Ga5Al3P6As2 (space group Cm)
functional: PBEsol
average volume per atom: 20.8 Å3/atom

cesium potassium phosphide (CsK₅P₂) (space group #156)
functional: PBEsol+D3(BJ)
average volume per atom: 33.3 Å3/atom

cobalt manganese niobium oxide (CoMn₂NbO₆) (space group #1)
functional: PBEsol
average volume per atom: 10.4 Å3/atom

potassium beryllium fluoride (KBe₂F₅) (space group #5), +1% uniaxial strain parallel to [001]
functional: PBEsol
average volume per atom: 13.5 Å3/atom

beryllium cadmium sulfide (BeCd₃S₄) (space group #121)
functional: r2SCAN
average volume per atom: 22.1 Å3/atom

Hf-Fe-Co compound Hf₄Fe₃Co (space group #123)
functional: MACE-MPA-0 (machine-learned potential)
average volume per atom: 15.4 Å3/atom

Pt4Ni5 (space group I4/mmm), +1.6% biaxial strain in the (001) plane
functional: MEAM (force field)
average volume per atom: 12.9 Å3/atom

CdZn₄S₂Se₃ (space group #160), under biaxial strain of +1.2% in the (0001) plane
functional: HSE06
average volume per atom: 23.3 Å3/atom

lutetium nickel fluoride (LuNiF₅) (space group #15)
functional: PBEsol
average volume per atom: 13.7 Å3/atom

Ti-Co compound TiCo₂ (space group #141)
functional: PET-OMat-S (machine-learned potential)
average volume per atom: 12.0 Å3/atom
measured: TiCo2 (Fd-3m): volume 12.55 Å³/atom (diffraction)

Mo-Pt-Cu compound MoPt₅Cu₄ (space group #123)
functional: EAM (force field)
average volume per atom: 13.4 Å3/atom

C₁₀H₁₂N₂ (space group #14), at 0.5 GPa
functional: rVV10
average volume per atom: 8.2 Å3/atom
measured: C10H12N2 (P21/c) at ambient pressure: volume 9.28 Å³/atom (298 K, diffraction)

Ti-W compound Ti₂W₇ (space group #164), +2.4% uniaxial strain parallel to [11̄00]
functional: MACE-MPA-0 (machine-learned potential)
average volume per atom: 16.2 Å3/atom

Nb4CrOsB4 (space group P4/m)
functional: PBEsol
average volume per atom: 11.4 Å3/atom

HgCl2 (space group Fm-3m)
functional: rev-vdW-DF2
average volume per atom: 24.3 Å3/atom
measured: HgCl2 (Pnma): volume 27.37 Å³/atom (diffraction)

Ba2CdS3 (space group P-3m1)
functional: SevenNet-0 (machine-learned potential)
average volume per atom: 28.7 Å3/atom
measured: Ba2CdS3 (Pnma): volume 27.77 Å³/atom (diffraction)

GaB₅P₆ (space group #156), under biaxial strain of +3% in the (101̄0) plane
functional: SevenNet-l3i5 (machine-learned potential)
average volume per atom: 13.1 Å3/atom

zirconium titanium cobalt silicide (ZrTi₃Co₂Si₂) (space group #6)
functional: PBEsol
average volume per atom: 14.7 Å3/atom

C₁₄H₁₂F₁₂I₂N₂ (space group #2), at 4 GPa
functional: rVV10
average volume per atom: 9.8 Å3/atom
measured: C14H12F12I2N2 (P-1) at ambient pressure: volume 12.08 Å³/atom (90 K, diffraction)

KrF₃ (space group #14), at 1.5 GPa
functional: rVV10
average volume per atom: 15.3 Å3/atom

Ni3AgIn4 (space group Im-3m)
functional: AM05
average volume per atom: 16.2 Å3/atom

Ru-Al compound Ru₇Al (space group #225)
functional: N12
average volume per atom: 13.5 Å3/atom

Ti2CrCoPt2Al2 (space group Pmmm), +0.75% uniaxial strain along [100]
functional: PET-OMat-S (machine-learned potential)
average volume per atom: 14.2 Å3/atom

Rh-Pt compound RhPt₃ (space group #59)
functional: r2SCAN
remark: doubtful
average volume per atom: 15.1 Å3/atom

Fe-Co compound Fe₂Co (space group #164), under biaxial strain of +2.4% in the (0001) plane
functional: MEAM (force field)
average volume per atom: 12.0 Å3/atom

Pd₂TeSeS₂ (space group #4)
functional: PET-MAD-S 1.6 (machine-learned potential)
remark: doubtful: it relaxed to a cell whose proportions differ from the given one's by over 8%
average volume per atom: 24.2 Å3/atom

zirconium sulfide (ZrS₅) (space group #63)
functional: MACE-MPA-0+D3(BJ) (machine-learned potential)
average volume per atom: 22.7 Å3/atom

C12H18Cd2Cl4N6Te2 (space group P-1)
functional: PET-OMAD-S+D3(BJ) (machine-learned potential)
average volume per atom: 12.1 Å3/atom

Ca₄Ni₄Si₃Ge (space group #146), under biaxial strain of +4.5% in the (0001) plane
functional: SevenNet-0 (machine-learned potential)
average volume per atom: 20.3 Å3/atom

Sr-Hg-In compound SrHgIn₃ (space group #107)
functional: HSE06
average volume per atom: 28.2 Å3/atom

NiFe (space group R-3m)
functional: SevenNet-l3i5 (machine-learned potential)
average volume per atom: 11.3 Å3/atom
measured: NiFe (P4/mmm): volume 11.49 Å³/atom (diffraction)

Ba-Au-Tl-In compound Ba₂Au₆Tl₅In (space group #6)
functional: r²SCAN+D4
average volume per atom: 25.7 Å3/atom